First-principles data

Crystal & Space group & Case & experiment & Functional & Remark & Result \\
\hline
SnGeSTe & R3m & Al substituting for Sn, 1 in 7 & - & PW91 & - & net spin magnetisation per cell 0.928 μ_B; highest spin moment of any atom 0.123 μ_B \\
stishovite (SiO2) & P42/mnm & - & optical gap = 8.75 eV (single crystal, 290 K, optical absorption threshold) & HSEsol & - & calculated width of the largest electronic gap close to E$_F$ 7.455 eV; calculated occupied-unoccupied gap 7.455 eV \\
monoclinic Al$_4$PAs$_3$ & Cm & - & - & HSE06@PBE & - & calculated width of the largest electronic gap close to E$_F$ 2.016 eV; calculated occupied-unoccupied gap 2.016 eV \\
Li2AgSn2 & I41/amd & (001) surface, 19.8 Å film & - & PBE & - & work function 3.83 eV \\
rhombohedral In$_2$GaAlO$_6$ & R3 & neutral antisite Ga on the In sublattice (Ga$_{\mathrm{In}}$) (site 1 of 2), 40-atom supercell, elemental reference states & - & PET-OMat-S (machine-learned potential) & - & formation energy -0.48 eV \\
rhombohedral Zr$_3$CN & R3c & S at the C position (S$_{\mathrm{C}}$), 1 out of 6 & - & SevenNet-l3i5 (machine-learned potential) & - & substitution energy E$_{sub}$ -0.97 eV \\
tetragonal titanium(IV) sulfide & I4$_1$/amd & neutral S-site vacancy (V$_{\mathrm{S}}$), S-rich limit, 24-atom supercell & - & PET-OMat-S+D3(BJ) (machine-learned potential) & - & formation energy 2.17 eV \\
1T-hafnium diselenide & - & free-standing 2D crystal, 4-layer stack & - & rVV10 & - & electron affinity 5.13 eV \\
cubic elemental silver & Fm-3m & - & - & revPBE & doubtful & DOS within ~0.2 eV of E$_F$ 0.254 states/eV per atom \\
ScNbC2 & R-3m & - & - & r²SCAN & - & DOS within ~0.4 eV of E$_F$ 0.154 states/eV per atom \\
Cs2SnF6 & P-3m1 & (11-20) surface, 9.4 Å film & - & PBE+D3(BJ) & doubtful: it includes the strain energy of another functional's geometry & surface energy γ 0.44 J/m2 \\
monoclinic Ga$_2$Al$_3$P$_2$As$_3$ & Cm & - & - & PBE+D3(BJ) & - & effective mass of electrons 0.26 m₀ \\